{"formula": "ordered In₀.₅Ga₀.₅As₀.₅Sb₀.₅", "sg": "No. 160", "xc": "r2SCAN", "D(E) averaged from about 0.2 eV below to about 0.2 eV above EF [states/eV per atom]": 0.068}
{"formula": "AlIn₂P₂Sb", "sg": "No. 44", "case": "v_Al (q = 0) defect, 30-atom cell, chemical potentials of the pure elements", "xc": "PET-OMat-S (machine-learned potential)", "ΔEf [eV]": 2.4}
{"formula": "indium monotelluride", "sg": "No. 194", "case": "atomically thin sheet, 2 layers thick", "xc": "PBE+D3(BJ)", "average nearest-neighbor distance [Å]": 2.816, "vertical height h between the lowest and highest atoms [Å]": 14.37, "average interlayer distance d [Å]": 8.783}
{"formula": "NaAuSe", "sg": "P63/mmc", "case": "(11-20) surface, 6.6 Å film", "xc": "revPBE+D3", "remark": "doubtful: it includes the strain energy of another functional's geometry", "surface energy per unit area [J/m²]": 0.6}
{"formula": "tungsten", "sg": "No. 229", "case": "(110) surface, d_slab = 4.5 Å", "xc": "WC", "calculated bandgap energy [eV]": 0.0, "experiment": "bulk W (Im-3m): band gap = 0 eV (a metal, no gap)"}
{"formula": "spinel cadmium chromite", "sg": "No. 227", "case": "In_Cd defect, substituted fraction x = 1/4", "xc": "vdW-DF", "remark": "doubtful: the moment doesn't fit the electron count, so bands are partly filled on this k-mesh", "cell spin magnetic moment [Bohr magnetons]": 24.6, "maximum spin magnetic moment on a single atom [Bohr magnetons]": 2.905}
{"formula": "B1 scandium phosphide", "xc": "r2SCAN", "D(E) averaged from about 0.2 eV below to about 0.2 eV above EF [states/eV per atom]": 0.105}
{"formula": "ordered ZnSe₀.₅S₀.₅", "sg": "No. 31", "xc": "revPBE+D3", "remark": "doubtful: it includes the strain energy of another functional's geometry", "ΔEf [eV per atom]": -0.7}
{"formula": "Al₂InP₂As", "sg": "No. 156", "case": "v_P (q = 0) defect (next to 3 Al and 1 In), 24-atom cell, chemical potentials of the pure elements", "xc": "PET-OMat-S (machine-learned potential)", "ΔEf [eV]": 3.1}
{"formula": "InAlSbBi", "sg": "No. 160", "case": "(11-20) surface, d_slab = 9.2 Å", "xc": "SCAN", "remark": "doubtful: it includes the strain energy of another functional's geometry", "surface energy per unit area [J/m²]": 0.5}
{"formula": "ordered SnSe₁.₅S₀.₅", "case": "vanadium incorporated on the tin sublattice (next to 6 Se) in a sheet, substituted fraction x = 1/12", "xc": "PBEsol", "remark": "doubtful", "calculated largest energy gap near the Fermi level [eV]": 0.221}
{"formula": "TiNbHfGeO₈", "sg": "No. 16", "xc": "rev-vdW-DF2", "remark": "doubtful: it includes the strain energy of another functional's geometry", "ΔE_mix vs. P422 HfNbTi₂O₈ and P422 HfNbGe₂O₈ [meV/atom]": -23.10}
{"formula": "Mn3CuAs2", "sg": "P4mm", "xc": "r2SCAN", "D(E) averaged from about 0.4 eV below to about 0.4 eV above EF [states/eV per atom]": 0.403, "spin polarisation of the electronic states near the Fermi level [%]": 17.15, "maximum spin magnetic moment on a single atom [Bohr magnetons]": 3.714}
{"formula": "bismuth(III) telluride", "sg": "No. 166", "case": "atomically thin sheet, number of layers: 1", "xc": "PBE0@PBE", "calculated bandgap energy [eV]": 2.2, "experiment": "Bi2Te3 (rhombohedral tetradymite, R-3m): band gap = 0.14 eV (film, 10 layers, 300 K, ARPES)"}
{"formula": "A15 Mo3Al", "sg": "Pm-3n", "xc": "PBE", "lattice parameter along the a axis [Å]": 4.966, "experiment": "a = 4.95 Å (A15)"}
{"formula": "Sr2CN2Cl2", "sg": "C2/m", "case": "(100) surface, 14.3 Å film", "xc": "HSE06@PBE", "calculated Eg^dir [eV]": 4.482}
{"formula": "Sc2InN3", "case": "(001) film, about 10 Å thick ({110} on the underlying cubic axes)", "xc": "PBEsol", "calculated Eg^dir [eV]": 0.672}
{"formula": "NiPdCo", "sg": "No. 107", "case": "(110) surface, d_slab = 9.2 Å", "xc": "MACE-MPA-0 (machine-learned potential)", "surface energy per unit area [J/m²]": 1.8}
{"formula": "zincblende zinc telluride", "case": "(110) surface, d_slab = 15.0 Å", "xc": "PBE", "calculated Eg^dir [eV]": 1.728, "experiment": "bulk ZnTe (F-43m): band gap = 2.26 eV (bulk)"}
{"formula": "ordered NbAs₀.₅P₀.₅", "sg": "No. 44", "case": "(010) surface, d_slab = 5.1 Å", "xc": "PBEsol", "average nearest-neighbor distance [Å]": 2.497, "film thickness (nucleus to nucleus) [Å]": 3.404, "smallest interatomic separation [Å]": 2.444}
{"formula": "alpha-silicon nitride", "case": "S_N defect (site 3 of 4), substituted fraction x = 1/16", "xc": "PBE+D3(BJ)", "remark": "doubtful: it includes the strain energy of another functional's geometry", "substitution energy [eV]": 4.8}
{"formula": "lanthana", "sg": "No. 191", "case": "N_O defect, substituted fraction x = 1/18", "xc": "PW91", "cell spin magnetic moment [Bohr magnetons]": 1, "maximum spin magnetic moment on a single atom [Bohr magnetons]": 0.879}
{"formula": "ZnZrHf", "sg": "No. 107", "case": "(110) surface, d_slab = 4.5 Å", "xc": "PBEsol", "average nearest-neighbor distance [Å]": 2.820, "film thickness (nucleus to nucleus) [Å]": 2.470, "smallest interatomic separation [Å]": 2.796}
{"formula": "Pt₃Co₂Fe", "sg": "No. 123", "case": "(110) surface, d_slab = 5.6 Å", "xc": "MACE-MPA-0 (machine-learned potential)", "surface energy per unit area [J/m²]": 2.1}
{"formula": "ordered Sn₀.₅Ge₀.₅O₂", "sg": "No. 65", "xc": "PBE+D3(BJ)", "calculated largest energy gap near the Fermi level [eV]": 0.808, "calculated energy of the lowest unoccupied state relative to the highest occupied state [eV]": 0.808}
{"formula": "SnO2", "case": "(001) film, about 8 Å thick, with S for the outermost O", "xc": "HSE06+D3(BJ)", "E_vac − E_VBM [eV]": 7.2}
{"formula": "BP", "sg": "P63/mmc", "case": "neutral P vacancy, 48-atom cell", "xc": "HSE06", "cell spin magnetic moment [Bohr magnetons]": 1, "maximum spin magnetic moment on a single atom [Bohr magnetons]": 0.032}
{"formula": "iron palladium", "sg": "No. 166", "case": "(11-20) surface, d_slab = 8.0 Å", "xc": "LDA", "remark": "doubtful: it includes the strain energy of another functional's geometry", "surface energy per unit area [J/m²]": 2.4}
{"formula": "NbTa₂Si₆", "sg": "No. 21", "case": "Ta_Si (q = 0) defect (next to 3 Nb, 9 Si and 2 Ta), 36-atom cell, chemical potentials of the pure elements", "xc": "PBEsol", "ΔEf [eV]": 2.3}
{"formula": "KNdO2", "sg": "R-3m", "case": "(11-20) surface, 5.4 Å film", "xc": "PBE", "average nearest-neighbor distance [Å]": 2.384, "film thickness (nucleus to nucleus) [Å]": 3.831, "smallest interatomic separation [Å]": 2.183}
{"formula": "H₄NiPdS₂O₁₀", "sg": "No. 2", "xc": "PBE", "density [g/cm3]": 3.265, "average nearest-neighbor distance [Å]": 1.382, "lattice parameter along the a axis [Å]": 5.030, "cell length b [Å]": 5.310, "lattice constant c [Å]": 7.844, "mean interatomic distance between nickel and its 6 nearest neighbouring atoms [Å]": 2.081}
{"formula": "Sb₂SeTe₂", "case": "atomically thin sheet", "xc": "PBEsol", "remark": "doubtful", "E_vac − E_VBM [eV]": 5.1}